Q: What does GLLB-SC give for trigonal ordered Ga₀.₅Al₀.₅As (P3m1, no. 156)?
A: The calculated smallest valence-to-conduction band gap at the same k-point is 1.375 eV.

Q: What does DFT-LDA give for monoclinic Cl₆Mg₂Zn (C2/m, no. 12) (+2% biaxial strain in the (001) plane)?
A: The calculated smallest valence-to-conduction band gap at the same k-point is 4.205 eV.

Q: What does hybrid DFT (HSE06) give for orthorhombic Al₂LuO₆Y (Imm2, no. 44)?
A: The calculated smallest valence-to-conduction band gap at the same k-point is 6.216 eV.

Task: estimate the GLLB-SC result for an atomically thin sheet of HgS₂SbSe (+0.8% biaxial strain in its plane).
Answer: calculated smallest valence-to-conduction band gap at the same k-point 2.198 eV

Q: What does DFT-LDA give for monoclinic ordered Mg₀.₄Zn₀.₆O (Cm, no. 8)?
A: The calculated smallest valence-to-conduction band gap at the same k-point is 1.623 eV.
When Mg0.4Zn0.6O (alloy, wurtzite, P63mc) is measured, the optical gap is 4.35 eV (film, 298 K, approximate, excitonic absorption edge, barrier layers, optical transmittance).

Task: estimate the DFT-LDA result for tetragonal BiCuOSe (P4/nmm, no. 129) (at 16 GPa).
Answer: calculated smallest valence-to-conduction band gap at the same k-point 0.816 eV

Q: What does PBEsol+D3 give for cubic CdCs₂F₆Pb (Fm3̄m, no. 225)?
A: The calculated smallest valence-to-conduction band gap at the same k-point is 4.341 eV.

Q: What does PBE0@PBE give for ilmenite-type CdO₃Sn (+3% uniaxial strain along [0001])?
A: The calculated smallest valence-to-conduction band gap at the same k-point is 3.547 eV.
Experiment gives unstrained CdO3Sn (ilmenite, R-3) a band gap of 3.07 eV.

Task: estimate the mBJ result for ZrHf3O8 (Pmmm).
Answer: calculated smallest valence-to-conduction band gap at the same k-point 4.737 eV

Q: What does GW (G₀W₀@PBEsol) give for K2SbNbO6 (Fm-3m)?
A: The calculated smallest valence-to-conduction band gap at the same k-point is 3.604 eV.

Task: estimate the DFT (r2SCAN) result for ScCu2GaO4 (P-3m1).
Answer: calculated smallest valence-to-conduction band gap at the same k-point 2.057 eV

Q: What does GW (G₀W₀@LDA) give for cubic perovskite NaNbO₃?
A: The calculated smallest valence-to-conduction band gap at the same k-point is 3.653 eV.
Measurements on NaNbO3 (Pbcm) find a smallest direct gap of 4.45 eV (295 K, spectroscopic ellipsometry).

Q: What does DFT (PBE) give for rhombohedral AlO₃Sc (R3c, no. 161) (+0.8% biaxial strain in the (0001) plane)?
A: The calculated smallest valence-to-conduction band gap at the same k-point is 4.905 eV.

Q: What does DFT (PBE) give for cubic HfO₃Pb (Pm3̄m, no. 221)?
A: The calculated smallest valence-to-conduction band gap at the same k-point is 2.430 eV.
In experiments on HfO3Pb (perovskite, Pbam), the band gap is 3.4 eV (optical measurement).

Q: What does GW (G₀W₀@PBE) give for ZnTe (F-43m)?
A: The calculated smallest valence-to-conduction band gap at the same k-point is 1.985 eV.
In experiments on ZnTe (F-43m), the band gap is 2.26 eV (cubic, 300 K).

Task: estimate the hybrid DFT (HSE06) result for orthorhombic Ge₃HfO₈ (Immm, no. 71) (on the lattice of TiGe3O8).
Answer: calculated smallest valence-to-conduction band gap at the same k-point 3.675 eV

Q: What does DFT-LDA give for a sheet of CdSMoO6?
A: The calculated smallest valence-to-conduction band gap at the same k-point is 2.781 eV.

Q: What does GW (G₀W₀@PBEsol) give for 2H delafossite CuInO₂?
A: The calculated smallest valence-to-conduction band gap at the same k-point is 1.889 eV.

Q: What does GFN1-xTB (tight binding) give for hexagonal MoS₄Zr (P6̄m2, no. 187) (+0.75% uniaxial strain along [11-20])?
A: The calculated smallest valence-to-conduction band gap at the same k-point is 0.781 eV.

Task: estimate the GW (G₀W₀@PBEsol) result for cubic HLi (Fm3̄m, no. 225) (+2% uniaxial strain along [111], other dimensions held).
Answer: calculated smallest valence-to-conduction band gap at the same k-point 4.739 eV

Task: estimate the DFT (PBEsol) result for cubic Ge₃N₄ (I4̄3d, no. 220).
Answer: calculated smallest valence-to-conduction band gap at the same k-point 1.916 eV

Task: estimate the GLLB-SC result for monoclinic ordered CdS₀.₅Se₀.₅ (Cm, no. 8).
Answer: calculated smallest valence-to-conduction band gap at the same k-point 1.736 eV

Task: estimate the DFT (PBEsol) result for zircon (O₄SiZr) (-4.5% uniaxial strain along [110], other dimensions held).
Answer: calculated smallest valence-to-conduction band gap at the same k-point 5.074 eV

Task: estimate the HSE06@PBE result for trigonal B₃GaN₃P (P3m1, no. 156).
Answer: calculated smallest valence-to-conduction band gap at the same k-point 1.812 eV

Q: What does GW (G₀W₀@PBE) give for Sc2GaAlO6 (P-6m2)?
A: The calculated smallest valence-to-conduction band gap at the same k-point is 5.306 eV.

Q: What does DFT (r2SCAN) give for an atomically thin sheet of Br₂GeLa₂ (+0.8% biaxial strain in its plane)?
A: The calculated smallest valence-to-conduction band gap at the same k-point is 0.807 eV.

Q: What does B3LYP give for Li2TiF6 (P42/mnm) (-1% uniaxial strain along [100])?
A: The calculated smallest valence-to-conduction band gap at the same k-point is 6.817 eV.

Q: What does PBE+D3(BJ) give for an atomically thin sheet of Bi₂S₃ (on the lattice of Bi2Se3)?
A: The calculated smallest valence-to-conduction band gap at the same k-point is 1.339 eV.

Q: What does PBEsol0 give for cubic O₃PbTi?
A: The calculated smallest valence-to-conduction band gap at the same k-point is 3.418 eV.

Q: What does HSE06@PBE give for trigonal AlGa₅N₆ (P3m1, no. 156) (+2.4% biaxial strain in the (0001) plane)?
A: The calculated smallest valence-to-conduction band gap at the same k-point is 3.157 eV.

Q: What does PBEsol+U give for monoclinic CdO₈W₂Zn (P2, no. 3) (+1.6% biaxial strain in the (100) plane)?
A: The calculated smallest valence-to-conduction band gap at the same k-point is 2.937 eV.

Q: What does DFT (PBE) give for wurtzite AlN (P63mc) (+1% uniaxial strain along [11-20])?
A: The calculated smallest valence-to-conduction band gap at the same k-point is 4.110 eV.
Experimentally, unstrained AlN (adamantine, P63mc) has a band gap of 6.2 eV (300 K).